With GGA-PBEsol, we obtain for VWO5 [I4mm, no. 107] (constrained to the SnWO5 lattice) a net magnetic moment μ of 0.13 μB/atom.
With GGA-PBEsol, we obtain for Ca2TiGeAs4 [I-4, no. 82] an E_form of -0.56 eV/atom.
With LDA, we obtain for CdZnTe2 [P3m1] a K_0 of 49 GPa.
Calculations on ordered In0.5Al0.5N [P3m1, no. 156] (pressure: 6 GPa) with GGA-PBEsol yield a computed smallest direct gap of 1.024 eV. In the lab, In0.5Al0.5N (alloy, wurtzite, P63mc) shows an optical gap of 2.56 eV (film, sputtered on sapphire, degenerate n-type 10^20-10^21 cm-3, Burstein-Moss shifted).
With r²SCAN, we obtain for IrSi2 [Fm-3m, no. 225] ([001] axis strained by +2.4%, remaining dimensions unchanged) an electronic density of states near the Fermi level (within about 0.2 eV) of 0.328 states/eV per atom, a mean magnitude of the group velocity on the Fermi surface of 8.468 10⁵ m/s, a strain energy per atom of 5.498 meV atom⁻¹ and a uniaxial tensile stress (negative in compression) of 4.810 GPa.
Calculations on CdSn2ZnO4 [P4mm] (at 2 GPa) with r2SCAN+D3(BJ) yield an atomic volume of 14.4 Å3/atom.
With r²SCAN, we obtain for NaLaFeTaO6 [F-43m, no. 216] (pressure: 6 GPa) a computed E_gap of 0.00 eV.
Calculations on pyrite ruthenium(IV) sulfide [Pa-3, no. 205] (pressure: 6 GPa) with r²SCAN yield an a-axis lattice constant of 5.575 Å, a density of 6.332 g cm⁻³ and an avg. NN distance r_NN of 2.222 Å. In experiments on RuS2 (laurite, Pa-3) at ambient pressure, the density is 6.43 g/cm³. In experiments on RuS2 (pyrite, Pa-3) at ambient pressure, a = 5.6 Å (298 K, X-ray diffraction).
Calculations on zinc monoxide [F-43m, no. 216] (-1.5% [111] uniaxial strain) with WC yield a computed smallest direct gap of 0.582 eV. Experiment gives unstrained ZnO (zinc blende, F-43m) a band gap of 3.27 eV.
With GGA-PBEsol, we obtain for Pb3Ti2SnO9 [P4mm, no. 99] a hole conductivity effective mass (directional harmonic mean) of 0.574 m₀.
Calculations on an ultrathin sheet of InSbTe3 (strained +0.8% along both in-plane axes) with GGA-PBEsol (remark: doubtful) yield a VBM depth below vacuum of 5.27 eV.
With PET-OMAD-S (machine-learned potential), we obtain for MgTiN2 [P3m1, no. 156] (pressure: 12 GPa) an atomic volume of 10.6 Å3/atom.
With GGA-PBEsol, we obtain for Ti [Im-3m] (at 10 GPa) an atomic volume of 15.2 Å3/atom. Experiment gives Ti (Im-3m) at ambient pressure a volume of 17.68 Å³/atom (298 K, diffraction).
With GGA-PBEsol, we obtain for tetragonal hafnium(IV) oxide a Voigt–Reuss–Hill shear modulus of 77.97 GPa, a Young's modulus (Voigt–Reuss–Hill average) of 207.8 GPa, a c11 of 402.4 GPa, a c12 of 245.0 GPa and a c13 of 70.81 GPa. Experimentally, HfO2 (P21/c) has a shear modulus of 109.2 GPa (powder, sonic resonance at room temperature). Experimentally, HfO2 (monoclinic, P21/c) has a Young's modulus of 240 GPa (298 K).
Calculations on Sn2GeSe6 [P-31m] (at 3 GPa) with r²SCAN yield a computed E_gap of 0.00 eV.
With GGA-PBEsol, we obtain for silver chromium disulfide [C2/m, no. 12] (-2.4% (001) biaxial strain) an a-axis lattice constant of 14.42 Å, a b lattice parameter of 3.351 Å, a lattice constant c of 5.831 Å, a density of 5.287 g cm⁻³, an avg. NN distance r_NN of 2.321 Å and a shortest center-to-vertex distance in the S coordination polyhedron of 2.318 Å.
Calculations on MoCo [P4/mmm] with GGA-PBEsol yield a mean magnitude of the group velocity on the Fermi surface of 5.438 10⁵ m/s.
Calculations on TlGaSeTe [Cm, no. 8] with rev-vdW-DF2 yield an E_form of -0.24 eV/atom.
With PET-OMat-S (machine-learned potential), we obtain for In3Al4P3As4 [R3m, no. 160] a Voigt–Reuss–Hill shear modulus of 34.39 GPa, a Young's modulus (Voigt–Reuss–Hill average) of 87.25 GPa, a c11 of 113.9 GPa, a c12 of 40.18 GPa, a c13 of 32.82 GPa and a c33 of 126.5 GPa.
With GGA-PBE, we obtain for ordered In0.5Al0.5P [R3m, no. 160] (+1% (0001) biaxial strain) a strain component in the direction normal to (0001) of -0.523 %.
Calculations on a sheet of MoSSe with HSE06@PBE (remark: doubtful) yield an E_vac − E_CBM of 4.12 eV.
Calculations on LaSi2TaO8 [I-4m2, no. 119] with GW (G0W0@PBEsol) yield a computed E_gap of 4.91 eV.
Calculations on Mg2ZnO3 [I4/mmm, no. 139] (+1.6% [100] uniaxial strain) with PBE0@PBE yield a computed smallest direct gap of 5.644 eV.
With GGA-PBE, we obtain for beta-pyrochlore CsOs2O6 an electronic density of states near the Fermi level (within about 0.4 eV) of 0.605 states/eV per atom.